According to PET-OMat-S (machine-learned potential), the (001) surface of NaBH4 in P42/nmc (11.6 Å film) has a surface energy per unit area of 0.12 J/m^2.
At the PBE+U level, Oᵢ⁰ in ScCu₂InO₄ in P2/m (32-atom simulation cell) shows a total spin moment m_s of the cell of 2 μ_B and a max. atomic spin moment m_s of 0.434 μ_B.
According to DFT-PBEsol, the (110) surface plane of WMoGe₂Si₂ in P4mm (9.3 Å thin film) (remark: doubtful: it includes the strain energy of another functional's geometry) has a surface energy per unit area of 2.20 J/m^2.
At the PBE+D3(BJ) level, a two-dimensional crystal of tetradymite-type Sb₂SeTe₂ in R3̄m (3-layer) shows a calculated E_g of 0.25 eV. In the lab, bulk Sb2SeTe2 (R-3m) shows a band gap of 0.34 eV (296 K, optical transmission).
At the DFT-PBE level, the (110) surface plane of MoCoSi in F4̄3m (3.9 Å thin film) shows a net spin moment of 0.10 Bohr magnetons per atom.
According to PBE+SOC, a (100) slab of W₃Mo₂ (~13 Å slab cut parallel to the {211} planes of the cubic parent structure) has a density of electronic states g(E) within roughly 0.2 eV on either side of the Fermi level of 0.731 states/eV per atom.
At the Stillinger-Weber (force field) level, Zn₅S₄Se in Imm2 shows an isotropic shear modulus μ (Hill approximation) of 28.04 GPa, a Young's modulus (Voigt–Reuss–Hill average) of 75.47 GPa, a frequency of the highest optical mode at Γ in the computed cell of 464.0 cm⁻¹, a ν (Hill average) of 0.346, a v_L (polycrystal) of 5.244 km/s and a polycrystalline transverse sound velocity of 2.547 km/s.
At the rev-vdW-DF2 level, a two-dimensional crystal of beta-H₂CdO₂ (2-layer) shows a vertical distance between the top and bottom atoms of 8.814 Å and an average interlayer distance d of 4.644 Å.
According to DFT-PBEsol, the (100) surface plane of LuOs₂Si₂ in I4/mmm (4.1 Å thin film) has a surface energy per unit area of 2.56 J/m^2.
According to PBE+D3(BJ), As_Se in 2H-WSe₂ in P6₃/mmc (1 of 16 replaced) has a substitution energy E_sub of 1.52 eV.
At the MACE-MPA-0 (machine-learned potential) level, Al₃Ge in P6₃/mmc shows a volume of 17.0 Å^3/atom.
At the DFT (r2SCAN) level, V_Cl⁰ in Cu₃TeS₃Cl in R3m (32-atom simulation cell) shows an average outward displacement of the defect's nearest neighbors of 0.284 Å and a largest displacement of a host atom of 0.297 Å.
According to DFT-PBEsol, the (11-20) surface of Be3ZnS2Se2 in R3m (5.4 Å film) has an EA of 4.27 eV.
At the DFT-PBEsol level, the (10-10) surface of Ga3Sc2AlN6 in P31m (9.9 Å film) shows a mean nearest-neighbour distance of 1.921 Å, a vertical distance between the film's topmost and bottommost nuclei of 8.493 Å and a minimum nearest-neighbour distance of 1.859 Å.
At the optB88-vdW level, the (001) surface plane of Ta₃N₅ in Cmcm (15.4 Å thin film) shows an EA of 3.67 eV.
According to DFT (LDA), a sheet of ScSbSe2Te in R3m (1 layer) (remark: doubtful) has an EA of 4.94 eV.
According to DFT (r2SCAN), the (110) surface of V in Im-3m (10.5 Å film) has a work function Φ of 4.87 eV. Measurements on V (Im-3m) find a work function of 4.44 eV (contact potential).
At the optB88-vdW level, the (010) surface plane of Y₄InN₅ in Immm (9.7 Å thin film) shows a calculated E_g (direct) of 0.903 eV.
According to DFT-PBEsol, a (112̄0) slab of TaC (roughly 11 Å in thickness, outermost C sites occupied by Ge) has a density of electronic states g(E) within roughly 0.2 eV on either side of the Fermi level of 0.766 states/eV per atom.
According to DFT (LDA), the (110) surface plane of Cd₂SSe in P4/mmm (13.8 Å thin film) has a work function Φ of 5.22 eV.
At the RPBE level, the (0001) surface plane of hexagonal WSi₂ (11.0 Å thin film) (remark: doubtful: it includes the strain energy of another functional's geometry) shows a surface energy per unit area of 1.78 J/m^2.
According to HSE06@PBE, a (111) film of CaF2 (about 13 Å thick, with Cl for the outermost F) has a calculated E_g (direct) of 6.815 eV.
According to r²SCAN+rVV10, a two-dimensional crystal of Ti₂CTe₂ in I4/mmm (1 monolayer) has a formation enthalpy of -0.51 eV per atom.
According to PBE+D3(BJ), a sheet of CaCdCl4 in C2/m (1 layer) has a formation enthalpy of -1.81 eV per atom.